HSE06 predicts that HgIBr (#36) has a theoretical direct band gap of 2.94 eV. When HgIBr (alloy, Cmc21) is measured, the band gap is 2.7 eV (approximate absorption edge from UV-vis diffuse reflectance).